Simulation summary

We ran PBEsol on a (0001) slab of K3P (P63/mmc, hexagonal) (film thickness 19.4 Å) and found that its electron affinity is 1.63 eV.

We ran PBEsol on a (11-20) slab of ordered Ga0.5Al0.5N (R3m, rhombohedral) (film thickness 6.3 Å) and found that its electron affinity is 3.78 eV.

When a 2D sheet of VPBr (P3m1, trigonal) (3-layer-thick film) is calculated with LDA, the DOS near E_F (about ±0.2 eV) is 0.810 states/eV per atom, the spin polarization near the Fermi level is 82.28 % and the maximum atom-resolved spin moment is 0.901 μB.

We ran PBE on a (1 0 0) slab of CoNiGeSi (P21, monoclinic) (film thickness 9.1 Å) and found that its surface energy per unit area is 0.86 J/m2.

When IrPt (P4/mmm, tetragonal) is calculated with PW91, the ρλ along the c-axis is 3.658 10⁻¹⁶ Ω m².

When LiTiO2 (I41/amd, tetragonal) is calculated with LDA, the DOS near E_F (about ±0.2 eV) is 0.304 states/eV per atom.

We ran PBE on a (1 0 0) slab of HfTiN (Pmn21, orthorhombic) (film thickness 7.8 Å) and found that its work function Φ is 3.27 eV.

We ran LDA on a (0 1 0) slab of CoCuSi2 (Pmn21, orthorhombic) (film thickness 5.2 Å) and found that its work function Φ is 4.89 eV.

When a (1 0 0) slab of ordered Ge0.5Si0.5O2 (P-421m, tetragonal) (film thickness 8.6 Å) is calculated with LDA, the computed minimum vertical band gap is 3.183 eV.

When TiO2 (P6222) is calculated with HSE06, the computed band gap is 5.00 eV. Experimentally, TiO2 (anatase, I41/amd) has a band gap of 3.2 eV.

When a (0001) slab of karelianite (V2O3) (film thickness 9.5 Å) is calculated with PBEsol (remark: doubtful), the maximum atom-resolved spin moment is 1.713 μB.

When ordered YSc0.5Al0.25In0.25N2 (P1, triclinic) is calculated with rev-vdW-DF2, the m_e* is 0.42 m₀.

We ran PBEsol on Zn5Se2Te3 (R3m) (remark: without LO-TO splitting) and found that its highest phonon wavenumber at q = 0 (without LO–TO splitting) is 227 1/cm.

We ran PBE0 on MoSSe (P-3m1, trigonal) and found that its computed widest band gap in the vicinity of the Fermi level is 2.027 eV and its computed gap between the highest occupied and lowest unoccupied levels is 2.027 eV. In the lab, MoSSe (Janus 1H monolayer, P3m1) shows an optical gap of 1.75 eV (monolayer, 77 K, photoluminescence).

We ran r2SCAN on ordered Sr3Al0.5Ga0.5N3 (P-6, hexagonal) and found that its average volume per atom is 19.2 Å³ per atom.

When a 2D sheet of ordered InSe0.625S0.375 is calculated with HSE03, the E_vac − E_VBM is 6.44 eV.

We ran HSE06@PBE on a (10-10) slab of hexagonal CdTe (film thickness 7.9 Å) and found that its electron affinity is 3.58 eV. When CdTe (F-43m) is measured, the electron affinity is 4.28 eV.

We ran PBE on a (1 1 0) slab of fcc Co (film thickness 6.1 Å) (remark: doubtful: it includes the strain energy of another functional's geometry) and found that its surface energy per unit area is 3.26 J/m2. Experimentally, Co (Fm-3m) has a mean surface energy of 1.95 J/m² (solid at melting point).

We ran r2SCAN+D3(BJ) on ordered In0.5Ga0.5S (R3m, rhombohedral) and found that its lattice parameter a is 3.712 angstrom, its c-axis lattice parameter is 23.88 angstrom, its volumetric mass density is 4.346 g/cm3, its mean nearest-neighbour (NN) spacing is 2.428 angstrom and its mean interlayer d-spacing is 7.959 angstrom.

We ran PET-MAD-S 1.6 (machine-learned potential) on substitutional Te on the Cl site in K3BaSe2Cl (P4/mmm, tetragonal) (sublattice concentration 1/4) and found that its ΔE_sub is 2.52 eV.

When V4Fe4Bi3Sb (P-43m, cubic) is calculated with PBEsol, the average volume per atom is 16.4 Å³ per atom.

We ran revPBE on θ-Al2O3 (C2/m) and found that its computed minimum vertical band gap is 4.786 eV. Experiment gives Al2O3 (α, R-3c) a band gap of 8.7 eV (single crystal).

We ran vdW-DF on a 2D sheet of CrNbS2Se2 (P2/m, monoclinic) (2-layer-thick film) and found that its work function Φ is 5.40 eV.

We ran PBEsol on a (001) film of MnAlGe (about 12 Å thick, with Ga for the outermost Al) and found that its mean nearest-neighbour (NN) spacing is 2.568 angstrom, its thickness d from the bottommost to the topmost atom is 9.606 angstrom and its nearest-neighbor distance between a substituted site and the rest of the film is 2.610 angstrom.

We ran vdW-DF on In2Ga3AlAs6 (Cm, monoclinic) (remark: doubtful: it includes the strain energy of another functional's geometry) and found that its E_form is -0.28 eV atom⁻¹.

We ran PBEsol on the (100) surface of D022-TiGa3 (I4/mmm) (5.7 Å film) and found that its DOS near E_F (about ±0.2 eV) is 0.808 states/eV per atom.

When a (0 1 0) slab of beta-WP2 (film thickness 16.6 Å) is calculated with LDA, the DOS near E_F (about ±0.2 eV) is 0.325 states/eV per atom.

We ran r2SCAN on a (1 0 0) slab of Nb2CN (Imm2, orthorhombic) (film thickness 4.5 Å) and found that its work function Φ is 3.94 eV.

When a (1 1 0) slab of B1 NaCl (film thickness 8.1 Å) is calculated with PBE+D3(BJ), the E_vac − E_VBM is 6.36 eV. As measured, NaCl (Fm-3m) has an ionisation energy of 8.54 eV (photoelectric threshold).

We ran SevenNet-l3i5 (machine-learned potential) on a (11-20) slab of MgScAlO4 (R3m, rhombohedral) (film thickness 6.5 Å) and found that its surface energy per unit area is 1.16 J/m2.

When a (0 1 0) slab of AuAg (Pmmn, orthorhombic) (film thickness 12.1 Å) is calculated with EAM (force field), the surface energy per unit area is 1.03 J/m2.

When a (1 0 0) slab of CdZn2Te3 (I-4m2, tetragonal) (film thickness 8.8 Å) is calculated with HSE06@PBE, the electron affinity is 3.20 eV.